DFT results

r²SCAN+SOC predicts that Ta on the Nb site (site 2 of 2) in MoNb2Zr3N6 (P3m1, No. 156) (sublattice concentration 1/8) (remark: doubtful: it includes the strain energy of another functional's geometry) has a ΔE_sub of 0.09 eV.
r2SCAN gives the La2SbTe3 (100) surface (P4/nmm, No. 129) (4.4-Å-thick slab) an E_surf of 0.50 J m⁻².
r2SCAN gives Bi substituting for Te in CuAlSTe (Cc) (1 in 8) a length of lattice vector a of 8.030 Å, a b of 8.030 Å, a lattice constant c of 6.812 Å, a mean dopant–neighbour distance over the 4 closest atoms of 2.672 Å and a change in average atomic volume of 0.685 %.
PBEsol gives PtRu6Ta5 (Immm, No. 71) a heat of formation of -0.36 eV/atom.
HSE06 gives N on the O site (site 4 of 4) in BiGdO3 (Cm, No. 8) (8.33% N substitution) a theoretical gap between the highest occupied and lowest unoccupied levels of 2.505 eV, a total magnetization of the cell of 29 μB and a maximum site-projected spin moment of 6.926 μB.
PBEsol gives In on the Sn site (4-fold site) in BiSn3Ag4Ba2 (P-4m2, No. 115) (sublattice concentration 1/12) a ΔE_sub of 0.17 eV.
vdW-DF2 predicts that the Hg3SeTe2 (010) surface (Imm2, No. 44) (13.6-Å-thick slab) (remark: doubtful: it includes the strain energy of another functional's geometry) has an E_surf of 0.13 J m⁻².
PBEsol gives the Pd2La2SiAs (11-20) surface (P-6m2, No. 187) (8.6-Å-thick slab) a theoretical VBM–CBM gap of 0.00 eV.
r2SCAN gives a (100) film of Ca2Au2Al (about 15 Å thick (on the ordered crystal's own axes), with Hg for the outermost Au) an electron work function of 2.80 eV.
LDA gives a (100)-oriented slab of Na3H2I (~9 Å thick, indexed on the ordered crystal's axes, outermost Na replaced by Ag) an electron affinity of 3.93 eV.
HISS gives the GaZnFe4 (110) surface (C2/m, No. 12) (7.0-Å-thick slab) a theoretical VBM–CBM gap of 0.00 eV.
HSE06 gives the GaIn5As2Sb4 (100) surface (C2, No. 5) (13.4-Å-thick slab) (remark: doubtful: it includes the strain energy of another functional's geometry) an E_surf of 0.42 J m⁻².
r2SCAN predicts that the CsCl-type CdLu (110) surface (Pm-3m, No. 221) (10.2-Å-thick slab) has an electron work function of 3.89 eV.
r2SCAN predicts that Ta substituting for Nb (site 2 of 3) in Nb5Ir4Zn (P4/mmm) (1 in 20) has a density of states N(E) averaged over approximately EF ± 0.4 eV of 0.759 states/eV per atom.
HSE06 predicts that the (110) surface of WIr2In (P4/mmm) (4.0 Å film) (remark: doubtful: it includes the strain energy of another functional's geometry) has an E_surf of 2.48 J m⁻².
PBEsol predicts that the (10-10) surface of Pt2Pd7 (P-62m) (19.7 Å film) has an electron work function of 5.54 eV.
SOGGA gives Ir3Rh3Co10 (C2) (remark: doubtful: it includes the strain energy of another functional's geometry) a ΔE_mix vs. I-4m2 Rh3Co5 and I-4m2 Ir3Co5 of 1.849 meV per atom.
In experiments on bulk V2O5 (Pmmn), the smallest direct gap is 2.3 eV (powder, diffuse reflectance). mBEEF gives a nanosheet of V2O5 (C2/m, No. 12) (1L) a theoretical minimum direct band gap of 2.560 eV.
HSE06 gives a neutral La vacancy defect in CoLaMg2Ba (P4/mmm, No. 123) (30-atom host supercell, chemical potentials taken from the elemental phases) (remark: doubtful: it includes the strain energy of another functional's geometry) a formation energy E_f of 2.10 eV.
N12 predicts that SnZn3S4 (P-43m) has a directionally averaged hole effective mass (harmonic mean) of 0.876 mₑ.
HSEsol gives Mn on the Ni site in NiRh2MgN (P4/mmm, No. 123) (sublattice concentration 1/6) a total magnetization of the cell of 2.044 μB and a maximum site-projected spin moment of 3.324 μB.
evGW0@PBEsol gives Ti3SrO7 (P21/m, No. 11) a theoretical VBM–CBM gap of 5.03 eV.
r2SCAN predicts that Mn6CN2 (P-31m) has a length of lattice vector a of 4.882 Å and a lattice constant c of 4.391 Å.
HSE12s gives a neutral Nb vacancy in TiNbCo4Al2 (P-4m2) (32-atom cell) a density of states N(E) averaged over approximately EF ± 0.4 eV of 0.541 states/eV per atom.
PBEsol predicts that GaIn4AsSb4 (R3m, No. 160) has a V/N of 32.1 Å3/atom.
LDA predicts that Au substituting for Ni in Ni3In (P63/mmc) (1 in 18) has a density of states N(E) averaged over approximately EF ± 0.4 eV of 1.238 states/eV per atom and a maximum site-projected spin moment of 0.126 μB.
PBEsol+DMFT gives the (100) surface of Co8Sn (I4/mmm) (11.3 Å film) a theoretical VBM–CBM gap of 0.00 eV.
HSE06 predicts that a neutral Hf vacancy defect (site 2 of 2) in ZrHf2SiC4 (P3m1, No. 156) (32-atom host supercell, chemical potentials taken from the elemental phases) has a formation energy E_f of 9.45 eV.
MS-PBEl gives the NiThSi (110) surface (I41md, No. 109) (10.0-Å-thick slab) a density of states N(E) averaged over approximately EF ± 0.2 eV of 0.932 states/eV per atom.
PBEsol predicts that AlAu (P4/nmm, No. 129) has a density of states N(E) averaged over approximately EF ± 0.4 eV of 0.266 states/eV per atom.
LDA gives the HgCd4STe4 (11-20) surface (R3m, No. 160) (6.8-Å-thick slab) a theoretical VBM–CBM gap of 1.29 eV.
DD-RSH-CAM gives a neutral O vacancy defect in Sn2Cs2O3 (R-3m, No. 166) (28-atom supercell) a theoretical maximum bandgap in the neighbourhood of the Fermi energy of 1.721 eV and a theoretical gap between the highest occupied and lowest unoccupied levels of 1.721 eV.